Simulation summary

| compound | space group | observed | method | V/N [Å³/atom] |
|---|---|---|---|---|
| CsCu3Lu2Se5 | Cmcm, No. 63 | volume = 23.17 Å³/atom (diffraction) | r2SCAN+rVV10 | 22.6 |
| Mg2O4V | I4_1/amd, No. 141 | - | r2SCAN+U | 10.3 |
| Co5Mn24 | C2, No. 5 | - | DFT (r2SCAN) | 13.4 |
| MgMnTe2 | I-42d | - | DFT (r2SCAN) | 32.6 |
| Se3Sn | P2_1/m, No. 11 | - | r2SCAN+rVV10 | 27.5 |
| Sc5Si3 | P6_3/mcm, No. 193 | - | DFT (r2SCAN) | 19.6 |
| MgRhSb | F-43m, No. 216 | - | DFT (r2SCAN) | 19.9 |
| CaGe4O9 | C2 | - | DFT (r2SCAN) | 12.1 |
| Ac2I2Pb | R-3m, No. 166 | - | r2SCAN+rVV10 | 44.5 |
| CGa2Ti6 | P4/mmm, No. 123 | - | DFT (PBEsol) | 14.7 |
| Hg3In2Te6 | C2, No. 5 | - | DFT (r2SCAN) | 35.7 |
| CaFe2Si2 | I4/mmm, No. 139 | - | DFT (r2SCAN) | 15.8 |